TiSn3S4Se4 (C2/m), +3% biaxial strain in the (010) plane, other dimensions held; revTPSS; density of states within about 0.4 eV of the Fermi level 0.261 states/eV per atom
ZrPt3Se5Te3 (No. 156); PBE; density of states within about 0.4 eV of the Fermi level 0.335 states/eV per atom
Mo5B6 (Cmmm); PBEsol; density of states within about 0.4 eV of the Fermi level 0.398 states/eV per atom
Zr3W2Si3 (No. 193), sheared by +3.6% between the [11-20] and [1-100] axes; PBEsol; density of states within about 0.4 eV of the Fermi level 0.531 states/eV per atom; energy relative to the unstrained cell 5.217 meV/atom; shear stress 2.962 GPa
hexagonal Laves phase TiFe2; rSCAN (remark: doubtful); density of states within about 0.4 eV of the Fermi level 0.701 states/eV per atom; spin polarisation near the Fermi level -11.34 %; largest spin moment on one atom 2.177 μB [observed: ordered moment = 1.4 μB (for Fe, the largest, on the 6h site, at 4 K)]
Ge2InSbTe5 (No. 156); LDA; density of states within about 0.4 eV of the Fermi level 0.318 states/eV per atom
AuCu3O8 (No. 38); PBE+D3; density of states within about 0.4 eV of the Fermi level 0.471 states/eV per atom
RuCo (No. 166); PBEsol; density of states within about 0.4 eV of the Fermi level 1.394 states/eV per atom; largest spin moment on one atom 1.363 μB